Calculated properties

Q: What does DFT (PBE) give for rhombohedral Pt2Zr2GeSi [R3m]?
A: The a-axis lattice constant is 4.360 Å, the c-axis length is 21.36 Å, the calculated density is 9.535 g cm⁻³, the ⟨d_NN⟩ is 2.649 Å and the smallest interatomic separation is 2.632 Å.

Q: What does DFT-LDA give for the (10-10) surface of wurtzite GaSb [P63mc] (7.5 Å film)?
A: The electron affinity χ is 4.10 eV.
Experimentally, GaSb (F-43m) has an electron affinity of 4.06 eV (approximate value).

Task: estimate the revTPSS result for orthorhombic AlMgB4 [Immm].
Answer: mean density of states in a window of roughly ±0.4 eV centred on E_F 0.139 states/eV per atom

Task: estimate the r2SCAN meta-GGA result for the point defect Fe_V in α-VSr2O4 [I4/mmm] (1 in 5).
Answer: a-axis lattice constant 3.821 Å, c-axis length 12.62 Å, mean dopant–neighbour distance over the 6 closest atoms 2.003 Å and change in average atomic volume 0.752 %

Task: estimate the DFT-LDA result for monoclinic Pd3Pt2 [C2/m].
Answer: volume per atom 14.4 Å³/atom

Q: What does DFT (PBEsol) give for the (001) surface of InSe [Pnnm] (6.2 Å film)?
A: The electron affinity χ is 4.68 eV.
As measured, InSe (layered, R3m) has an electron affinity of 4.45 eV (few layers).

Q: What does r2SCAN meta-GGA give for monoclinic Nb4As3N [C2]?
A: The calculated band gap is 0.00 eV.

Q: What does DFT (PBE) give for a two-dimensional structure of tetradymite-type Bi2Se2Te (1 layer)?
A: The IP is 5.90 eV.